* AlZr₆O [R3̄]: HSE06 hybrid DFT calculated E_gap 0.00 eV
* BaSr2Ca3Si2Cl4 [C2]: HSE06 hybrid DFT harmonic average of the effective mass of holes over crystal directions 0.418 mₑ, formation energy referenced to the Immm phases of Ba₂SrSiCl₂ and SrCa₂SiCl₂ 6.304 meV atom⁻¹
* PtSnHfSe₆ [R3]: r²SCAN+rVV10 m_e* 1.20 mₑ
* Ge₂N₂O [Cmc2₁], uniaxial strain ∥ [010]: +2%: HSE06+BSE BSE refractive index at 589 nm 2.107; vs experimental value: Ge2N2O (phase not stated): refractive index = 1.8 (film, GeO2 layer nitrided by long ammonia anneal)
* PdSc₃O [I4/mcm]: r²SCAN+rVV10 calculated E_gap 0.00 eV
* K₂TeSOF₄ [Cm]: r2SCAN meta-GGA density 3.006 g/cm^3, ⟨d_NN⟩ 2.128 Å, b-axis lattice constant 5.666 Å, lattice parameter c 5.414 Å, cell angle beta (conventional cell) 108.7 °, first-shell ⟨d⟩ at the K site 3.041 Å
* PtCaGe [P6₃/mmc]: r²SCAN+SOC volume per atom 21.4 Å3/atom; vs experimental value: PtCaGe (Pnma): volume = 19.59 Å³/atom (diffraction)
* gallium diiodide [C2/m]: PET-OMat-S+D3(BJ) (machine-learned potential) volume per atom 40.8 Å3/atom; vs experimental value: GaI2 (R3c): volume = 39.97 Å³/atom (diffraction)
* beta-magnesium pyrophosphate: DFT (PBEsol) (remark: without LO-TO splitting) highest phonon wavenumber at q = 0 (without LO–TO splitting) 1115 cm⁻¹
* AuMgP [P4/nmm]: DFT (PBEsol) near-Fermi-level density of states (DOS, window half-width ≈ 0.2 eV) 0.120 states/eV per atom
* Pt3SeS3Te2 [P3m1], +2.4% biaxial strain in the (0001) plane, other dimensions held: MS-PBEl near-Fermi-level density of states (DOS, window half-width ≈ 0.2 eV) 0.372 states/eV per atom
* CaSr₂Te₃ [P3̄m1]: HSE06 hybrid DFT calculated lowest direct bandgap 3.337 eV, harmonic average of the effective mass of holes over crystal directions 0.346 mₑ